Calculated properties

Within SCAN0, tetragonal CsNaLiTaS4 (I-4) (at 1 GPa) is found to have a calculated min. direct gap of 4.582 eV.
wurtzite BAs was studied in GLLB-SC, where its calculated min. direct gap equals 2.593 eV. As measured, BAs (zinc blende, F-43m) has a smallest direct gap of 4.12 eV (300 K, spectroscopic ellipsometry).